RuIr(100) surface in C2/m, film 4.4 angstroms in thickness | revPBE | work function Φ: 5.20 eV
In₄AlP₃As₂(112̄0) surface in R3m, film 6.2 angstroms in thickness | PET-OMat-S (machine-learned potential) | E_surf: 0.56 J/m^2
HfWCN in P3m1 | PET-OMAD-S (machine-learned potential) | K0: 286 GPa
InGaPAs in Cm, (010) surface, 4.1 Å film | PBE | E_surf: 0.37 J/m^2
Cd2In2O5 in P-3m1, sheet, 2 layers | vdW-DF-cx | electron affinity (EA): 7.15 eV
GaAl2P3 in P3m1, (11-20) surface, 5.8 Å film | PBEsol | E_surf: 1.01 J/m^2
Si2GeSn in Pmma, As substituting for Sn, 25% As | PBE (remark: doubtful) | electronic density of states near the Fermi level (within about 0.4 eV): 0.225 states/eV per atom
SrZn₂Sb₂ in P3̄m1 | PBEsol | a: 4.482 Å | unit-cell parameter c: 7.606 Å | ρ: 5.796 g/cc | ⟨dNN⟩: 2.810 Å | smallest interatomic separation: 2.687 Å [observed: a = 4.5, c = 7.716 Å (diffraction)]
LiAlI₄ in P4̄m2 | rev-vdW-DF2 (remark: doubtful: the gap is so narrow that the bands may be crossed or inverted) | calculated energy gap: 0.13 eV
BaZn₂As₂, (101) film, roughly 12 angstroms thick, using the ordered phase's crystallographic axes | PBEsol | a: 4.082 Å | b-axis lattice constant: 13.94 Å | ⟨dNN⟩: 2.661 Å | vertical height h between the lowest and highest atoms: 10.68 Å
ZrO2 in Pca21, (100) surface, 5.3 Å film | LDA | valence band maximum below the vacuum level: 7.76 eV
NaLiTaNbO6 in R3 | optB88-vdW (remark: doubtful: it includes the strain energy of another functional's geometry) | energy relative to the composition-weighted average of NaLiNb₂O₆ and NaLiTa₂O₆ in their R3 forms: 2.590 meV/atom